Calculated properties

| Crystal | Symmetry | System | Functional | Remark | Volume [Å3/atom] | experiment |
|---|---|---|---|---|---|---|
| MgTiAuAg | F-43m | - | PBEsol | - | 17 | - |
| Au2 Pd2 Sb1 Sn1 | I4mm, No. 107 | - | r²SCAN | - | 19 | - |
| Al2 Ba2 Ge1 Si1 Zn4 | Amm2, No. 38 | uniaxial strain ∥ [001]: -1.5% | r²SCAN | - | 22 | - |
| Be1 Nb3 Ta2 | R-3m, No. 166 | - | OFR2 | - | 17 | - |
| Na2CuSnCl6 | R3 | - | HSE06 | - | 24 | - |
| Ca3 Se4 Sn1 | P4/mmm, No. 123 | external pressure of 1 GPa | r²SCAN | - | 26 | - |
| SrAg5 | P6/mmm | - | HSE06 | - | 22 | volume = 21.47 Å³/atom (diffraction) |
| Br6 Cs2 Pb1 | Fm-3m, No. 225 | - | r²SCAN | - | 38 | - |
| Mn1 Nb3 Ta2 | R-3m, No. 166 | - | PBEsol | - | 17 | - |
| Be1 S3 Te2 Zn4 | R3m, No. 160 | - | r²SCAN+D3(BJ) | - | 22 | - |
| Mg1 Mn1 Pt2 | Cmmm, No. 65 | - | HSE06 | - | 15 | - |
| Hg1 Mg2 O5 Zn2 | R3m, No. 160 | - | BEEF-vdW | - | 13 | - |
| O1 Sb2 Sr4 | I4mm, No. 107 | - | r²SCAN | - | 31 | - |
| Hf1 O6 Pb2 | P-31m, No. 162 | - | r²SCAN | - | 13 | - |
| Li2O | Pnma | +2.4% biaxial strain in the (001) plane | r²SCAN+D3(BJ)-ATM | - | 8 | unstrained Li2O (Fm-3m): volume = 8.23 Å³/atom (diffraction) |
| Al4 Ga1 In1 Pd4 | C2/m, No. 12 | - | CHGNet 0.3.0 (machine-learned potential) | doubtful: it relaxed to a cell whose proportions differ from the given one's by over 8% | 17 | - |
| Cu1 I1 | C2/m, No. 12 | - | rVV10 | - | 31 | Cu1 I1 (F-43m): volume = 27.74 Å³/atom (diffraction) |
| InCu2Sn4 | R-3m | - | r²SCAN | - | 23 | - |
| triclinic CaGe2O5 | - | - | rigid-ion Morse (force field) | doubtful | 12 | volume = 11.35 Å³/atom (diffraction) |
| Cu3SbSe4 | I-42m | - | PET-OMAD-S (machine-learned potential) | - | 22 | volume = 22.59 Å³/atom (diffraction) |
| K4AuCl3 | Pm-3m | - | r²SCAN | - | 33 | - |
| Cd3 Li1 Pt4 | I4/mmm, No. 139 | - | BEEF-vdW | - | 17 | - |
| Ge2 Sn1 | P-3m1, No. 164 | (0001)-plane biaxial strain: +0.5% | r²SCAN | - | 27 | - |
| Ga1 Sb3 Ti2 | P-4m2, No. 115 | - | PET-OMAD-S (machine-learned potential) | - | 20 | - |